Crystal	Symmetry	System	Method	Remark	Result	experiment
C54 RuAl2	-	aluminum-site oxygen (O_{Al}), 1 out of 16	MACE-MPA-0 (machine-learned potential)	-	substitutional energy 0.85 eV	-
Ta3MoZn8	P3m1	neutral vacant zinc site (Va_{Zn}) (site 3 of 4), simulation box of 36 atoms	BEEF-vdW	-	electronic DOS in a window of about ±0.4 eV centered on the Fermi energy 0.495 states/eV per atom	-
In5AsSb4(100) slab	I-4	slab thickness = 5.1 Å	HISS+SOC	-	calculated bandgap 0.56 eV	-
MgMnF4(001) slab	C2/c	slab thickness = 3.6 Å	r2SCAN+rVV10	-	net magnetic moment μ 0.83 Bohr magnetons per atom	-
Ti2NiAs	P-1	arsenic-site lead (Pb_{As}), 1 out of 8	r2SCAN	-	electronic DOS in a window of about ±0.4 eV centered on the Fermi energy 0.813 states/eV per atom	-
TaNb2VN4	P3m1	-	r2SCAN	-	cell parameter a 2.905 Å; length of lattice vector c 11.27 Å	-
Pb4GeTe5	I4	(110) surface, 14.2 Å film	LDA	-	CBM depth below vacuum 3.73 eV	-
KTaO3	Pm-3m	Ra substituting for K, 1 in 8	HSE06	doubtful: it includes the strain energy of another functional's geometry	substitutional energy -0.83 eV	-
Mg2Ni3In(10-10) slab	P63/mmc	slab thickness = 8.8 Å	HSE12s	doubtful: it includes the strain energy of another functional's geometry	surface formation energy 1.28 J/m^2	-
IrCu3	P63/mmc	neutral interstitial carbon atom (C_{i}), simulation box of 24 atoms	r2SCAN-L	-	electronic DOS in a window of about ±0.4 eV centered on the Fermi energy 0.719 states/eV per atom	-
As2S5	C2/c	Se substituting for S (site 2 of 3), 1 in 20	B1WC	-	calculated widest band gap in the vicinity of the Fermi level 2.138 eV; calculated HOMO-LUMO gap 2.138 eV	undoped As2S5 (amorphous): optical gap = 2.2 eV (optical absorption edge)
LaY5Sb6(010) slab	C2/m	slab thickness = 19.6 Å	HSE06	-	calculated bandgap 0.00 eV	-
GeO2	Ama2	oxygen-site phosphorus (P_{O}) (site 2 of 3), 1 out of 24	HSE06	-	substitutional energy 4.18 eV	-
chalcopyrite MgGeP2	-	-	HISS+SOC	-	calculated widest band gap in the vicinity of the Fermi level 2.361 eV; calculated HOMO-LUMO gap 2.361 eV	MgGeP2 (sphalerite, F-43m): band gap = 2.0 eV
Ge11SiC4	Pm	neutral vacant germanium site (Va_{Ge}) (site 5 of 11), simulation box of 48 atoms	HSE06	-	calculated HOMO-LUMO gap 0.000 eV	-
SrNi5P2	Immm	-	r2SCAN	-	electronic DOS in a window of about ±0.2 eV centered on the Fermi energy 0.678 states/eV per atom	-
CuSbSe	Pnma	neutral vacant antimony site (Va_{Sb}), 24-atom supercell, referenced to the pure elements	HSE06	doubtful: it includes the strain energy of another functional's geometry	defect formation energy 1.79 eV	-
CaMg8Rh4	C2/m	neutral rhodium self-interstitial (Rh_{i}), 26-atom supercell, referenced to the pure elements	r2SCAN+D3(BJ)	doubtful: it includes the strain energy of another functional's geometry	defect formation energy -0.13 eV	-
SrAg2Al2	P4/nmm	-	PBEsol	-	mean atomic volume 21.4 A^3/atom	-
4H-SnS2	-	-	r2SCAN+rVV10	-	calculated widest band gap in the vicinity of the Fermi level 1.558 eV; calculated HOMO-LUMO gap 1.558 eV	band gap = 2.22 eV (4-layer polytype, optical absorption)
MgYSc4Se8	R3m	neutral vacant scandium site (Va_{Sc}) (4-fold site), simulation box of 28 atoms	r2SCAN	-	electronic DOS in a window of about ±0.4 eV centered on the Fermi energy 0.313 states/eV per atom	-
Zn4SSeTe2	R3m	Hg substituting for Zn (next to 3 S and 1 Te), 1 in 16	r2SCAN+D3(BJ)	-	substitutional energy 0.91 eV	-
Ti5GaSi2	I4/mcm	neutral gallium-on-titanium antisite defect (Ga_{Ti}) (11-fold site), simulation box of 32 atoms	PBEsol	-	electronic DOS in a window of about ±0.4 eV centered on the Fermi energy 1.004 states/eV per atom	-
Ca6ZnAl	C2/m	neutral Ca-on-Zn antisite, 32-atom cell	HSE06	-	electronic DOS in a window of about ±0.4 eV centered on the Fermi energy 0.646 states/eV per atom	-
Pt4S3Se5	-	2D slab	r2SCAN	doubtful	valence band maximum below the vacuum level 6.03 eV	-
CsNa2Bi	R-3m	neutral vacant bismuth site (Va_{Bi}), simulation box of 32 atoms	PBEsol	doubtful	net magnetic moment of the simulation cell (spin only) 0.426 μB; maximum site-projected spin moment 0.011 μB	-
VMnFeAl(110) slab	F-43m	slab thickness = 6.0 Å	vdW-DF2	doubtful	electronic DOS in a window of about ±0.2 eV centered on the Fermi energy 0.967 states/eV per atom; spin polarization near the Fermi level -41.76 %; maximum site-projected spin moment 3.069 μB	-
TaW2Mo	F-43m	neutral vacant molybdenum site (Va_{Mo}), simulation box of 32 atoms	r2SCAN	-	avg. 1NN radial relaxation around the defect (+ outward, − inward) -0.046 Å; largest displacement of a host atom 0.095 Å	-
CaAu6Ge2	P4/mmm	-	r2SCAN	-	electronic DOS in a window of about ±0.4 eV centered on the Fermi energy 0.294 states/eV per atom	-
half-Heusler HfPtPb	F-43m	(110) surface, 9.1 Å film	PBEsol	-	surface formation energy 1.64 J/m^2	-
LaRhGa	-	(10-10)-oriented slab, thickness ≈ 12 Å, indices referred to the ordered cell, Zr substituted for the outermost La	rev-vdW-DF2	-	electronic DOS in a window of about ±0.2 eV centered on the Fermi energy 0.669 states/eV per atom	-
In5Ga2P4As3	Cm	phosphorus-site oxygen (O_{P}) (site 3 of 4), 1 out of 12	r2SCAN	doubtful: the moment doesn't fit the electron count, so bands are partly filled on this k-mesh	calculated HOMO-LUMO gap 0.000 eV	-